When monoclinic BeB6C in C2/m, monoclinic is calculated with r2SCAN meta-GGA, the shear modulus is 174 GPa and the tensile modulus is 420 GPa.
Experimentally, VB2 (P6/mmm) has a Young's modulus of 510 GPa. When VB2 in I41/amd is calculated with r2SCAN meta-GGA, the shear modulus is 241 GPa and the tensile modulus is 570 GPa.
We ran r2SCAN meta-GGA on ErMgPd in P-62m and found that its shear modulus is 19 GPa and its tensile modulus is 53 GPa.
When orthorhombic CsTa3MoSi8N16 in Pmm2, orthorhombic is calculated with r2SCAN meta-GGA, the shear modulus is 49 GPa and the tensile modulus is 125 GPa.
When hexagonal KB21H18 in P63/m, hexagonal is calculated with r2SCAN meta-GGA, the shear modulus is 3 GPa and the tensile modulus is 8 GPa.
We ran r2SCAN meta-GGA on Y3Zr2InSn2 in Cmcm and found that its shear modulus is 51 GPa and its tensile modulus is 125 GPa.
We ran r2SCAN meta-GGA on cubic Y3IrS6 in Ia-3, cubic and found that its shear modulus is 27 GPa and its tensile modulus is 73 GPa.
When tetragonal ordered Na0.5Li0.5Mg2Ga0.5Al0.5Te4 in P-42m, tetragonal is calculated with r²SCAN+rVV10, the shear modulus is 11 GPa and the tensile modulus is 31 GPa.
We ran r2SCAN meta-GGA on Ni2GaSi in P21 and found that its shear modulus is 70 GPa and its tensile modulus is 186 GPa.
We ran r²SCAN+rVV10 on orthorhombic ordered In2Se2.5S0.5 in Imma, orthorhombic and found that its shear modulus is 16 GPa and its tensile modulus is 43 GPa.
We ran r2SCAN meta-GGA on trigonal Ti9C6Bi2 in P-31m, trigonal and found that its shear modulus is 60 GPa and its tensile modulus is 157 GPa.
When tetragonal SrCoGe3 in I4mm, tetragonal is calculated with r2SCAN meta-GGA, the shear modulus is 45 GPa and the tensile modulus is 115 GPa.
We ran r2SCAN meta-GGA on tetragonal Be4HgPo4Te in I-4, tetragonal and found that its shear modulus is 29 GPa and its tensile modulus is 72 GPa.
When Ti4Co7Ge4 in P-43m is calculated with r2SCAN meta-GGA, the shear modulus is 94 GPa and the tensile modulus is 242 GPa.
We ran r²SCAN+rVV10 on monoclinic CsAgHfSe3 in P21/m, monoclinic and found that its shear modulus is 18 GPa and its tensile modulus is 47 GPa.
When cubic K2TlBiSe3 in P213, cubic is calculated with r²SCAN+rVV10, the shear modulus is 10 GPa and the tensile modulus is 25 GPa.
We ran r2SCAN meta-GGA on orthorhombic CuPdO2 in Pmna, orthorhombic and found that its shear modulus is 41 GPa and its tensile modulus is 115 GPa.
When Na3CuGa4Si8O24 in P2 is calculated with r2SCAN meta-GGA, the shear modulus is 68 GPa and the tensile modulus is 175 GPa.
Experiment gives GeTe (R3m) a shear modulus of 23.4 GPa (ultrasonic pulse-echo time of flight) and a Young's modulus of 50.9 GPa (resonant ultrasound spectroscopy at room temperature). We ran r²SCAN+rVV10 on cubic GeTe and found that its shear modulus is 48 GPa and its tensile modulus is 110 GPa.
We ran r²SCAN+rVV10 on rhombohedral NaBiTe2 in R-3m, rhombohedral and found that its shear modulus is 19 GPa and its tensile modulus is 48 GPa.
We ran r²SCAN+rVV10 on monoclinic Cd3I5 in C2/m, monoclinic and found that its shear modulus is 9 GPa and its tensile modulus is 22 GPa.
When rhombohedral RbHf7Nb2N10 in R-3m, rhombohedral is calculated with r2SCAN meta-GGA, the shear modulus is 128 GPa and the tensile modulus is 323 GPa.
When hexagonal MnFe3GeTe2 in P63/mmc, hexagonal is calculated with r2SCAN meta-GGA, the shear modulus is 24 GPa and the tensile modulus is 65 GPa.
When monoclinic TbZr2Te4 in C2/m, monoclinic is calculated with r2SCAN meta-GGA, the shear modulus is 29 GPa and the tensile modulus is 75 GPa.
When monoclinic ordered Mg0.5Zn0.5BeTe2 in P21, monoclinic is calculated with r²SCAN+rVV10, the shear modulus is 27 GPa and the tensile modulus is 68 GPa.
When tetragonal PrCoSi in P4/nmm, tetragonal is calculated with r2SCAN meta-GGA, the shear modulus is 39 GPa and the tensile modulus is 97 GPa.
We ran r2SCAN meta-GGA on tetragonal Nb5C4 in I4/m, tetragonal and found that its shear modulus is 163 GPa and its tensile modulus is 404 GPa.
We ran r2SCAN meta-GGA on Ti5Au4C4 in R-3m and found that its shear modulus is 89 GPa and its tensile modulus is 231 GPa.
When tetragonal Sr2Sc2GeO3 in P4/nmm, tetragonal is calculated with r2SCAN meta-GGA, the shear modulus is 35 GPa and the tensile modulus is 90 GPa.
We ran r²SCAN+rVV10 on monoclinic GdAg14Cd6GaSn6Te14Se14 in C2, monoclinic and found that its shear modulus is 12 GPa and its tensile modulus is 34 GPa.
We ran r²SCAN+rVV10 on trigonal Ag2PbTe3 in P-3m1, trigonal and found that its shear modulus is 18 GPa and its tensile modulus is 49 GPa.
We ran r2SCAN meta-GGA on hexagonal YFe3Si2 in P6/mmm, hexagonal and found that its shear modulus is 88 GPa and its tensile modulus is 218 GPa.